Computed values

| compound | space group | case | theory | remark | calculated smallest direct gap [eV] | measured |
|---|---|---|---|---|---|---|
| NaYbSe2 | #166 | [1-100] axis strained uniaxially by -2% | DFT-PBE | 4f levels left out | 2.821 | - |
| berlinite AlPO4 | P3121 | +1.2% shear strain between [1-100] and [11-20] | HSE06@PBE | - | 7.568 | - |
| Li2SnN2 | #164 | shear strain of +3.38% between the [0001] and [1-100] directions | GW (G0W0@PBEsol) | - | 3.179 | - |
| ReSSe | #2 | (001) in-plane biaxial strain of +1% | GLLB-SC | - | 1.574 | unstrained ReSSe (alloy, P-1): optical gap = 1.39 eV (exciton peak in optical absorption) |
| GaAl5As6 | #25 | - | PBE0@PBE | - | 2.700 | - |
| AlBN2 | #164 | - | DFT (r2SCAN) | - | 2.713 | - |
| ZrSnSSe3 | #156 | (0001) in-plane biaxial strain of -1% | HSE06@PBE | - | 1.685 | - |
| GaAl2N2P | #4 | - | vdW-DF-cx | - | 2.586 | - |
| ordered Mg0.5Cd0.5SnO3 | #146 | under 6 GPa | HSE06@PBE | - | 3.428 | - |
| ordered Al0.25In0.75P | #215 | - | HSE06@PBE | - | 1.987 | Al0.25In0.75P (alloy, P63mc): band gap = 2.05 eV (nanostructure, 300 K, cathodoluminescence) |
| InTe | #194 | (0001) in-plane biaxial strain of -1.2% | PBEsol+D3 | - | 0.437 | InTe (P63/mmc): band gap = 1.8 eV (film, 2 layers, scanning tunnelling spectroscopy) |
| SnGeSi6 | R3m | - | B3PW91 | - | 1.234 | - |
| Sn3Ge3As8 | R3 | - | hybrid DFT (HSE06) | doubtful: the step to a band edge, which was taken from another method's bands, may not hold here | 0.371 | - |
| ZrCl4 | #13 | [010] axis strained uniaxially by -3% | DFT (r2SCAN) | - | 3.954 | - |
| W2Mo2S3Te5 | Pm | - | GLLB-SC | - | 0.386 | - |
| ordered W0.75Mo0.25Se2 | #44 | (010) in-plane biaxial strain of -3% | PBE+D3(BJ) | - | 1.008 | - |